Fe$_{2}$Sr$_{2}$O$_{5}$ [Ima2]; r²SCAN+U+rVV10; computed electronic band gap 2.25 eV [observed: Fe2Sr2O5 (Ima2): band gap = 2.0 eV (film, optical transmission edge)]
orthorhombic CaTiO3 [Pnma], temperature: 300; PBEsol; κ$_{lat}$,c (300 K, BTE, PBEsol) 3.18 W/mK [observed: thermal conductivity = 4.7 W/(m K) (298 K)]
CdHg$_{2}$Te$_{2}$Se [P3m1]; r²SCANh; heat of formation -0.40 eV atom⁻¹
Tm$_{4}$BS$_{3}$ [Cmmm]; r²SCAN with the coupling to phonons; electronic heat capacity coefficient calculated with r2SCAN, after any correction for spin-orbit interaction 5.12 mJ/(mol K²)
CdTe [F$\bar{4}$3m], temperature: 300; Boltzmann equation in PET-MAD, on a structure that the potential relaxed and DFT didn't; direction-averaged lattice thermal conductivity at room temperature from the phonon BTE with a machine-learning interatomic potential 5.75 W/mK; phonon thermal conductivity in the direction of highest conductivity at room temperature from Boltzmann transport calculations with an ML potential 5.75 W/mK; κ$_{L}$ along the lowest-κ direction at room temperature (MLIP, BTE) 5.75 W/mK; κ$_{L}$,avg (300 K, isotopically pure, BTE, MLIP) 5.86 W/mK; phonon ⟨Γ/ω⟩ at room temperature (MLIP, BTE) 3.11 %; coherence fraction κ$_{C}$/κ$_{L}$ at room temperature (MLIP, BTE) 2.09 % [observed: thermal conductivity = 7.5 W/(m K) (300 K)]
Ni$_{3}$Li$_{2}$F$_{8}$ [C2/m]; r²SCAN (remark: the magnetic order is undecided); largest site-resolved magnetic moment 1.71 μ_B; spontaneous magnetization 0.49 T; energy of the lowest non-ferromagnetic order relative to the ferromagnetic state 0.0 meV per magnetic atom
Al$_{16}$Pd$_{3}$Y$_{4}$ [P4/mmm], wavelength: 633, thickness: 10; PBEsol, for the best-conducting or the mean polarisation (remark: above a zero of ε1 at 0.57 eV that is too damped to count); lowest plasmon energy ħω_p (highest-conductivity or averaged polarization) 14.86 eV
Al2O3 [Pbcn]; DD-r²SCANH; computed electronic band gap 9.45 eV [observed: Al2O3 (α, R-3c): band gap = 8.8 eV (direct)]
Ga$_{4}$HgSb$_{4}$Te [R3m]; Boltzmann equation in r²SCAN; off-diagonal fraction κ$_{OD}$/κ$_{L}$ at room temperature (BTE, r2SCAN) 2.81 %; κ$_{L}$ anisotropy (max/min) at room temperature from the r²SCAN phonon BTE 3.99; lattice thermal conductivity along the least conductive direction at room temperature (BTE, r2SCAN) 1.14 W/mK; mean phonon Γ/ω at room temperature (r2SCAN BTE) 2.20 %; directionally averaged lattice thermal conductivity κ$_{L}$ at room temperature from the r2SCAN phonon BTE 3.42 W/mK
V$_{2}$FeO$_{6}$ [C2/c]; a learned potential, harmonic, on a structure that the potential relaxed and DFT didn't; lowest zone-center optical phonon frequency (MLIP, imaginary shown as negative) 62 cm^-1; maximum phonon frequency at Γ from a machine-learned interatomic potential (no NAC) 946 cm^-1; minimum phonon frequency over cell-doubling q-points with a machine-learned interatomic potential (negative values denote imaginary frequencies) 14 cm^-1; highest phonon wavenumber calculated with a machine-learning force field 967 cm^-1
YScSe3 [Cmcm]; a fit to the RPA's screening (on r²SCAN's bands); range-separation parameter μ 1.27 Å⁻¹
chalcopyrite AlAgTe$_{2}$, temperature: 600, bands: hse06, carriers: electrons, doping: 19; AMSET without the carriers' screening of phonons (r²SCAN's bands fitted to HSE06's, with spin-orbit coupling); ratio of POP to total scattering rate for electrons in the pristine crystal at T = 600 K 91 %; electron POP scattering rate at 600 K (undoped crystal) 41.6 per ps; AMSET thermopower at n = 10¹⁹ cm⁻³ and T = 600 K -158 uV/K
LuInO3 [P63cm], (10-10) surface; r²SCAN+rVV10; specific surface energy 1.44 J m-2
MgMoN2 [P63/mmc], plane: (1 1 0), donors: 5, acceptors: 5, bias: 0.3; HSE06 with spin-orbit coupling; computed offset of the lowest direct gap above the band gap 1.09 eV; electron density-of-states effective mass on the n side 2.65 m0
Pr$_{3}$TlO$_{6}$ [Ia$\bar{3}$]; r²SCAN; G 29 GPa; Young's modulus E 80 GPa
Y3GaN [Pm-3m], (110) surface; r²SCAN; specific surface energy 1.34 J m-2